Calculated properties

1. Y6IrAs2 (P-62m): r²SCAN+rVV10 volume 24.8 Å³/atom
2. AlBiPd2Zr2 (I-42d, tetragonal): r2SCAN volume 21.2 Å³/atom
3. Cl6Hg2Mn (C2/m, monoclinic): r²SCAN+U+rVV10 volume 24.6 Å³/atom
4. C16H8Cl2Cu2N4O2 (P-1, triclinic): r²SCAN+rVV10 volume 10.2 Å³/atom [expt.: volume = 10.80 Å³/atom (291 K, diffraction)]
5. Ba2PdSr8 (P-1, triclinic): r2SCAN volume 54.2 Å³/atom
6. NbScZr14 (Amm2, orthorhombic): r2SCAN volume 23.1 Å³/atom
7. InIr2NiZn2Zr3 (Amm2, orthorhombic): r2SCAN volume 17.2 Å³/atom
8. Ba3ClGaS4 (Pnma, orthorhombic): r²SCAN+rVV10 volume 27.4 Å³/atom [expt.: volume = 27.44 Å³/atom (153 K, diffraction)]
9. Na2Cm(CO3)(PO4) (P21/m): r2SCAN volume 14.1 Å³/atom
10. Au3GeMg4 (P4/mmm, tetragonal): r2SCAN volume 17.9 Å³/atom
11. Al2Li2N8OSr4Ta2 (P2_1/c, monoclinic): r2SCAN volume 14.8 Å³/atom
12. CuCoTeO6 (Pc): r²SCAN+U volume 10.0 Å³/atom
13. C10H14N3NaO5S (P-1, triclinic): r²SCAN+rVV10 volume 9.3 Å³/atom
14. Al2CNb4 (Fd-3m, cubic): r2SCAN volume 15.3 Å³/atom
15. KLiYCl5 (C2/c): r²SCAN+rVV10 volume 27.9 Å³/atom
16. Li3Pb2Se6U (C2/m, monoclinic): r²SCAN+rVV10 volume 24.5 Å³/atom
17. Rh2SnY5 (I4/mcm, tetragonal): r2SCAN volume 25.4 Å³/atom
18. Bi2MgSr (I4/mmm, tetragonal): r²SCAN+rVV10 volume 31.5 Å³/atom
19. Sc4BBrCl4 (C2/m): r2SCAN volume 21.5 Å³/atom
20. Cs3Na2P3Sn (Cmce, orthorhombic): r²SCAN+rVV10 volume 31.0 Å³/atom
21. GaTa2Zr (Cmcm, orthorhombic): r2SCAN volume 18.8 Å³/atom
22. Bi3Sc5 (P6_3/mcm, hexagonal): r2SCAN volume 24.3 Å³/atom
23. CrSnTe8V3 (R3m, rhombohedral): r²SCAN+rVV10 volume 28.0 Å³/atom
24. PtRh6Ru2 (C2/m, monoclinic): r2SCAN volume 13.8 Å³/atom